DFT results

TaVN2 [P3] by r2SCAN -> a-axis lattice constant 5.068 angstrom, c 5.564 angstrom
antifluorite PtK2Cl6 [Fm-3m], Cs-for-K substitution (CsK), substituted fraction x = 1/8 by PBEsol -> a-axis lattice constant 9.772 angstrom, mean distance between the dopant and its 12 nearest neighbours 3.527 angstrom, per-atom volume change ΔV/V0 1.897 %
CdTe [I-4m2], with +0.75% equibiaxial strain applied parallel to (001) by PBEsol -> a-axis lattice constant 4.628 angstrom, c 6.408 angstrom
Sn2CdMgO6 [R3] by PBE -> a-axis lattice constant 5.455 angstrom, c 14.65 angstrom
ordered TiGe0.5Si1.5 [C2], Ga-for-Ge substitution (GaGe), substituted fraction x = 1/6 by PBEsol -> a-axis lattice constant 4.820 angstrom, lattice constant b 8.261 angstrom, c 4.918 angstrom, mean distance between the dopant and its 10 nearest neighbours 2.682 angstrom, per-atom volume change ΔV/V0 0.127 %
ordered Sn0.25Si0.25Ge0.5 [P3m1], As-for-Ge substitution (AsGe) (next to 1 Ge and 3 Sn), 25% As-doped, under +2% (0001) epitaxial strain by LDA -> a-axis lattice constant 4.146 angstrom, c 6.665 angstrom, mean distance between the dopant and its 4 nearest neighbours 2.592 angstrom, per-atom volume change ΔV/V0 -0.566 %
ilmenite-type BiAgO3 by PBEsol -> a-axis lattice constant 5.703 angstrom, c 15.35 angstrom, calculated density 8.409 g/cm3, average nearest-neighbour interatomic distance 2.172 angstrom, average nearest-neighbor distance around Ag (CN = 6) 2.419 angstrom; vs experiment: a = 5.641, c = 16.118 Å (neutron powder diffraction), density 8.18 g/cm³ (ilmenite-type, 296 K, from unit cell, neutron powder diffraction)
shandite-type SnInCo3S2 by PBEsol -> a-axis lattice constant 5.216 angstrom, c 13.40 angstrom; vs experiment: a = 5.319 Å (rhombohedral)
L12 ScPd3 [Pm-3m], Si substituting for Pd, 1 in 24 by PBEsol -> a-axis lattice constant 3.937 angstrom, mean distance between the dopant and its 12 nearest neighbours 2.758 angstrom, per-atom volume change ΔV/V0 -0.526 %
ScAl5N6 [R3] by LDA -> a-axis lattice constant 5.503 angstrom, c 14.78 angstrom
C54-TiSi2, Nb-for-Ti substitution (NbTi), substituted fraction x = 1/12 by PBEsol -> a-axis lattice constant 4.768 angstrom, lattice constant b 8.188 angstrom, c 8.508 angstrom, mean distance between the dopant and its 10 nearest neighbours 2.683 angstrom, per-atom volume change ΔV/V0 0.372 %
MgS2 [R-3m] by r2SCAN -> a-axis lattice constant 3.943 angstrom, c 13.72 angstrom, calculated density 2.385 g/cm3, average nearest-neighbour interatomic distance 2.257 angstrom, shortest interatomic distance d_min 2.089 angstrom